1. Sb$_2$Se$_2$Te, ultrathin sheet, +0.8% biaxial strain in its plane: DFT-PBEsol (remark: doubtful) electron affinity (EA) 4.85 eV
2. In$_2$GaAlS$_6$ (P$\bar{6}$m2), at 1.5 GPa: DFT-PBEsol atomic volume 20.3 A^3/atom
3. PdNi$_3$Ge$_2$Si$_2$ (Pm): DFT-PBEsol atomic volume 13.2 A^3/atom
4. 2H-WSe2 (P63/mmc), -2.25% biaxial strain in the (0001) plane: rev-vdW-DF2 calculated minimum vertical band gap 1.808 eV [expt.: unstrained WSe2 (P63/mmc): smallest direct gap = 1.62 eV (300 K, piezoreflectance)]
5. Cs$_2$AlGaS$_4$ (C2), -1.2% biaxial strain in the (001) plane: DFT-PBEsol m$_h$* (harmonic average over directions) 1.873 m_e, E$_{strained}$ − E$_{unstrained}$ 1.213 meV/atom, average in-plane normal stress (+ tensile, − compressive) -0.385 GPa
6. Li4SiGeO6 (Cm), -1.2% uniaxial strain along [001]: PET-OMat-S (machine-learned potential) atomic volume 10.5 A^3/atom
7. Li$_2$InPb (Fm$\bar{3}$m), +1% biaxial strain in the (001) plane: DFT-PBE (remark: doubtful: the k-mesh, or the interpolation on it, may be too coarse) average DOS within approximately ±0.2 eV of the Fermi level 0.360 states/eV per atom, Fermi velocity averaged over the Fermi surface 11.09 10⁵ m/s
8. ZrCu (P$\bar{6}$m2): DFT-PBEsol atomic volume 17.2 A^3/atom
9. RuIrCo (Imm2), -2.4% uniaxial strain along [001]: optB88-vdW total magnetic moment per atom 0.19 μB/atom
10. TaVS$_5$ (Pm), at 6 GPa: DFT-PBE average DOS within approximately ±0.2 eV of the Fermi level 0.385 states/eV per atom
11. SnHfO4 (P-421m), +1.5% uniaxial strain along [110]: HSE06@PBE calculated minimum vertical band gap 4.340 eV
12. GaAlO$_3$ (R3c), -0.5% biaxial strain in the (0001) plane: HSE06@PBE calculated minimum vertical band gap 6.149 eV [expt.: GaAlO3 (alloy, R-3c): band gap = 6.45 eV (film, XPS energy-loss onset)]
13. Cs2AgSbCl6 double perovskite (Fm-3m), +2% biaxial strain in the (110) plane, other dimensions held: HSE06@PBE calculated minimum vertical band gap 3.299 eV
14. Ba$_2$BiTaO$_6$ (Pmm2): DFT-PBEsol electron effective mass 1.21 m_e
15. In$_6$AlAs$_4$Sb$_3$ (Imm2), +0.5% biaxial strain in the (001) plane: DFT (LDA) unit-cell edge length a 4.391 Å, lattice parameter b 4.406 Å, c-axis lattice parameter 42.60 Å, mass per unit volume 5.563 g/cm3, mean nearest-neighbour distance 2.649 Å, minimum first-shell distance around In 2.635 Å
16. NaLiI$_6$O$_{16}$ (P$\bar{4}$), -1.6% biaxial strain in the (100) plane: DFT-PBE (remark: doubtful: the cells may differ in a second way, such as a distortion that only some of them made, so their differences needn't come from the stated change) atomic volume 16.3 A^3/atom
17. AgCoAl (I4mm): DFT-PBEsol unit-cell edge length a 2.884 Å, c-axis lattice parameter 9.664 Å, mass per unit volume 8.007 g/cm3, mean nearest-neighbour distance 2.487 Å, minimum first-shell distance around Co 2.378 Å, maximum distance from Co to its first-shell neighbors 2.378 Å
18. Ba2LaAg5S6 (C2/m), +2.4% biaxial strain in the (001) plane, other dimensions held: DFT-PBEsol electron effective mass 0.56 m_e
19. LiBiO3 (R-3): optB88-vdW m$_h$* (harmonic average over directions) 3.275 m_e
20. goethite (HFeO$_2$), +1% biaxial strain in the (010) plane: DFT-PBE unit-cell edge length a 10.12 Å, lattice parameter b 3.001 Å, c-axis lattice parameter 4.702 Å, mass per unit volume 4.134 g/cm3, mean nearest-neighbour distance 1.439 Å, minimum first-shell distance around H 0.988 Å [expt.: HFeO2 (Pnma): a = 9.951, b = 3.018, c = 4.598 Å (273 K, diffraction, on the paper's own axes); unstrained HFeO2 (goethite, Pnma): density = 4.28 g/cm³ (specific gravity)]
21. Pb$_7$S$_6$Se (C2/m), +2% uniaxial strain along [001]: mBJ m$_h$* (harmonic average over directions) 0.188 m_e
22. Ge$_3$Si (C2/m), +3% uniaxial strain along [001]: Tersoff (force field) E$_{strained}$ − E$_{unstrained}$ 8.558 meV/atom, stress along the uniaxial loading direction (positive for tension) 4.157 GPa
23. Ba$_2$SrTi$_3$O$_9$ (Pm): DFT-PBE atomic volume 13.1 A^3/atom
24. In2B3Al3N8 (Pm): DFT-PBE electron effective mass 0.35 m_e
25. NbTi$_3$Si$_4$ (Pmmm): SCAN average DOS within approximately ±0.2 eV of the Fermi level 0.521 states/eV per atom
26. TiWO$_5$ (I4mm): DFT-r2SCAN E$_f$ -2.57 eV atom⁻¹
27. GaS, ultrathin sheet: DFT-r2SCAN (remark: doubtful) minimum optical phonon frequency ω$_{min}$ at the Γ point (imaginary modes negative) 57.30 cm^-1
28. TaNbO$_4$ (Cmmm), at 8 GPa: SevenNet-0 (machine-learned potential) atomic volume 11.7 A^3/atom
29. Na$_2$Mn$_3$InO$_8$ (R$\bar{3}$m): PBE+U total magnetic moment per atom 0.71 μB/atom
30. HfZr$_3$Se$_8$ (P$\bar{3}$m1): MACE-MPA-0+D3(BJ) (machine-learned potential) atomic volume 24.4 A^3/atom
31. PdPt$_2$Ni$_9$ (P4/mmm): DFT (LDA) total magnetic moment per atom 0.61 μB/atom
32. Sr$_2$BiTaO$_6$ (P4/mmm): DFT-PBE minimum optical phonon frequency ω$_{min}$ at the Γ point (imaginary modes negative) -212.4 cm^-1